## cubic SnInSc₆C₂ (space group Fm3̄m, #225), [110] axis strained uniaxially by +2%
MACE-MPA-0 (machine-learned potential) results
average volume per atom: 19 A^3/atom

## 2H delafossite InCuO₂, -2% (0001) biaxial strain
DFT-PBEsol results
average volume per atom: 13 A^3/atom
expt.: unstrained InCuO2 (R-3m): volume 13.60 Å³/atom (diffraction)

## rocksalt AlN
DFT-PBEsol results
average volume per atom: 8 A^3/atom
expt.: AlN (P63mc): volume 10.43 Å³/atom (diffraction)

## cubic DyCdSrSbO₆ (space group F4̄3m, #216)
DFT-PBE results
average volume per atom: 15 A^3/atom

## Hg6S2Se3Te (space group P3m1)
r2SCAN+D4 results
average volume per atom: 29 A^3/atom

## hexagonal BN
PBE+rVV10L results
average volume per atom: 9 A^3/atom
expt.: volume 9.04 Å³/atom (diffraction)

## tetragonal ZnGeAl (space group P4mm, #99)
PET-MAD-S 1.6 (machine-learned potential) results
average volume per atom: 17 A^3/atom

## tetragonal AlTlF₄ (space group P4/mmm, #123), [001] axis strained uniaxially by +3%
DFT (LDA) results
average volume per atom: 14 A^3/atom
expt.: unstrained AlTlF4 (P4/mmm): volume 14.36 Å³/atom (diffraction)